LDA predicts that FePtSb in P-62m has a calculated band gap of 0.00 eV. GGA-PBE gives MoTi$_3$ZrHfN$_6$ in Cm, monoclinic a calculated band gap of 0.00 eV. HSE06@PBE predicts that the (10-10) surface plane of BiBaNa in P-62m, hexagonal (7.4 Å film) has a calculated band gap of 0.70 eV. Experiment gives InSe (P63/mmc) a band gap of 1.34 eV (as the energy of the lowest free exciton, at 17 K, by optical absorption, on a single crystal). LDA gives beta-InSe a calculated band gap of 0.28 eV. Measurements on MgGeN2 (Pna21) find a band gap of 4.28 eV (film, optical transmittance). HSE06@PBE gives the (11-20) surface of MgGeN2 in R-3m (8.9 Å film) a calculated band gap of 1.77 eV. When bulk In3PAs2 (alloy, F-43m) is measured, the band gap is 0.7 eV (0 K, transmission edge and photoluminescence). HSE gives the (11-20) surface plane of In$_3$PAs$_2$ in P3m1, trigonal (8.5 Å film) a calculated band gap of 1.68 eV. HSE03 predicts that the (11-20) surface plane of GaBAs$_2$ in R3m, rhombohedral (7.4 Å film) has a calculated band gap of 1.09 eV. LDA predicts that Nb$_2$CN in P4/mmm, tetragonal has a calculated band gap of 0.00 eV. PBE+D3(BJ) predicts that an isolated sheet of TiZrTe$_4$ in P2/m, monoclinic (1 layer) has a calculated band gap of 0.00 eV. When HfO2 (amorphous) is measured, the band gap is 5.7 eV (electron energy loss spectroscopy). HSE06@PBE gives anatase HfO2 in I41/amd a calculated band gap of 6.25 eV. WC gives the (11-20) surface plane of ZnCdTe$_2$ in P3m1, trigonal (11.3 Å film) a calculated band gap of 1.61 eV. GGA-PBE gives RuSc in R-3m, rhombohedral a calculated band gap of 0.00 eV. GGA-PBE gives YInSc$_2$N$_4$ in Cmmm, orthorhombic a calculated band gap of 0.78 eV. Measurements on bulk TiO2 (brookite, Pbca) find a band gap of 3.0 eV. optB88-vdW gives the (010) surface plane of brookite (TiO$_2$) (9.3 Å film) a calculated band gap of 2.61 eV. GW (G0W0 from PBE) gives Al$_4$PSbAs$_2$ in I-4, tetragonal a calculated band gap of 1.68 eV. LDA predicts that the (010) surface plane of BAlN$_2$ in Pmn2$_1$, orthorhombic (10.1 Å film) (remark: doubtful: the gap is so narrow that the bands may be crossed or inverted) has a calculated band gap of 0.06 eV. Experimentally, bulk ZnSiP2 (I-42d) has a band gap of 2.13 eV (77 K, pseudodirect, possibly indirect or defect-related; E perpendicular to c, absorption). GGA-PBEsol predicts that the (11-20) surface plane of ZnSiP$_2$ in P3m1, trigonal (7.5 Å film) has a calculated band gap of 0.48 eV. HSE predicts that a sheet of Bi2Sb2TeSe5 has a calculated band gap of 1.11 eV. Experiment gives bulk TaSi2 (P6422) a band gap of 0 eV (a metal, no gap). GGA-PBE predicts that the (001) surface plane of TaSi$_2$ in Fddd, orthorhombic (6.5 Å film) has a calculated band gap of 0.00 eV. optB88-vdW predicts that the (001) surface of InScO3 in C2/m (19.7 Å film) has a calculated band gap of 2.77 eV. Experiment gives bulk HfN (Fm-3m) a band gap of 0 eV (a metal, no gap). r²SCAN predicts that the (001) surface plane of rock-salt HfN in Fm-3m, cubic (13.6 Å film) has a calculated band gap of 0.00 eV. HSE gives CsSnI2Cl in P4/mmm a calculated band gap of 0.89 eV. GFN1-xTB (tight binding) predicts that ReMoW$_2$S$_8$ in Pmm2, orthorhombic (remark: doubtful: it relaxed to a cell whose proportions differ from the given one's by over 8%) has a calculated band gap of 0.00 eV. Experiment gives SnSSe (alloy, P-3m1) a band gap of 1.59 eV (nanostructure, diffuse reflectance). GLLB-SC gives a sheet of SnSSe in Cm (1 layer) a calculated band gap of 1.80 eV. r2SCAN+rVV10 predicts that NbTaAs$_4$ in Cm, monoclinic has a calculated band gap of 0.00 eV. HSE06@PBE predicts that Sn$_2$GeS$_2$Se$_4$ in Cm, monoclinic has a calculated band gap of 0.78 eV. r2SCAN+rVV10 predicts that SnGeTe$_2$ in Pmn2$_1$, orthorhombic (remark: doubtful: so small a gap may close between the k-points) has a calculated band gap of 0.04 eV. HSE gives the (11-20) surface plane of Sn$_2$SbCl in R-3m, rhombohedral (9.0 Å film) (remark: doubtful: the step to a band edge, which was taken from another method's bands, may not hold here) a calculated band gap of 0.48 eV. PBE+D3(BJ) gives an isolated sheet of Janus PtSSe in P3m1, trigonal (1 layer) a calculated band gap of 1.51 eV. As measured, Al0.40Ga0.60As (alloy, F-43m) has a band gap of 1.92 eV (film, 296 K, band-edge photoluminescence peak energy, composition by AES). GGA-PBE predicts that the (100) surface plane of Al$_2$Ga$_3$As$_5$ in Imm2, orthorhombic (4.1 Å film) has a calculated band gap of 1.77 eV. HSE06@PBE gives an isolated sheet of Sn$_3$HfS$_4$Se$_4$ in Pm, monoclinic (2 layers) a calculated band gap of 1.03 eV. WC predicts that a sheet of Ga8Te3SeS4 has a calculated band gap of 1.69 eV.